S1 Sn2 Te1 (No. 123) was studied in PET-MAD-S 1.6 (machine-learned potential), where its ΔEf equals -0.27 eV atom⁻¹.

Within PET-OMat-S+D3(BJ) (machine-learned potential), Cd1 O2 Zn1 (No. 8) (-3% biaxial strain in the (001) plane, other dimensions held) is found to have a ΔE vs. the undeformed cell of 19.66 meV per atom and a ⟨σ∥⟩ (tension positive) of -7.849 GPa.

WZ aluminum arsenide (+1.5% biaxial strain in the (0001) plane) was studied in DFT-LDA, where its lowest optical phonon frequency at Γ (imaginary shown as negative) equals 68.82 1/cm and its average high-frequency dielectric constant equals 9.592. In the lab, unstrained AlAs (F-43m) shows an electronic permittivity of 8.16.

S2 Se1 Sn3 (No. 164) was studied in PET-OMAD-S (machine-learned potential), where its lowest optical phonon frequency at Γ (imaginary shown as negative) equals 34.49 1/cm.

Within DFT-LDA, cuprous oxide (Cu2O) (No. 224) is found to have a bulk modulus K of 147 GPa. As measured, it has a bulk modulus of 105 GPa.

K3Cl2Br (I4/mmm) (+3% uniaxial strain along [110]) was studied in DFT (PBEsol), where its mean transverse normal strain equals -0.343 %.

Within DFT (PBE), As1 Au2 Bi1 O8 (No. 5) (+1% uniaxial strain along [100]) is found to have a directionally averaged hole effective mass (harmonic mean) of 4.211 mₑ, a ΔE vs. the undeformed cell of 0.207 meV per atom and a uniaxial stress (tension positive) of 0.313 GPa.

Ge1 N8 Si2 Sn3 (No. 6) was studied in PET-MAD-S 1.6 (machine-learned potential), where its VRH shear modulus G equals 56.17 GPa and its E_Hill equals 149.5 GPa.

Ba2 Nb1 O6 Ti1 (No. 123) (+2% biaxial strain in the (001) plane) was studied in DFT-LDA, where its electronic density of states near the Fermi level (within about 0.2 eV) equals 0.223 states/eV per atom, its ΔE vs. the undeformed cell equals 12.71 meV per atom and its ⟨σ∥⟩ (tension positive) equals 7.538 GPa.

GaPO4 (Pmc21) was studied in MACE-MPA-0 (machine-learned potential), where its volume equals 9.5 Å^3/atom. In experiments on GaPO4 (P3121), the volume is 12.74 Å³/atom (293 K, diffraction).

O4 Ti1 Zr1 (No. 65) was studied in DFT (PBEsol), where its ρ_calc equals 4.873 g/cm³, its mean nearest-neighbor separation equals 1.986 angstrom, its cell parameter a equals 6.641 angstrom, its lattice parameter b equals 6.707 angstrom, its c equals 3.108 angstrom and its shortest Ti–X distance (X any atom) equals 1.953 angstrom. When O4 Ti1 Zr1 (orthorhombic, Pbcn) is measured, the density is 5.15 g/cm³ (theoretical density from unit cell).

Within PET-MAD-S 1.6 (machine-learned potential), Al5InN6 (C2/m) is found to have a volume of 9.0 Å^3/atom.

Within MACE-MPA-0 (machine-learned potential), Nb1 O6 Sn2 Ti1 (No. 123) is found to have a volume of 13.3 Å^3/atom.

Cd1 Mg4 O5 (No. 71) was studied in HSE06@PBE, where its computed energy band gap equals 3.86 eV.

BaSrHf2O6 (Amm2) was studied in MACE-MPA-0 (machine-learned potential), where its VRH shear modulus G equals 70.18 GPa, its E_Hill equals 176.4 GPa, its Poisson's ratio (Voigt–Reuss–Hill average) equals 0.257, its aggregate compressional wave velocity VP equals 5.254 km s⁻¹, its speed of sound (shear waves, polycrystal) equals 3.006 km s⁻¹ and its Debye temperature ΘD from the average sound velocity equals 407.8 K.

Ge1 O4 Si1 (No. 65) (on the lattice of SnSiO4) was studied in LDA+U (remark: without LO-TO splitting), where its highest phonon wavenumber at q = 0 (without LO–TO splitting) equals 728 1/cm.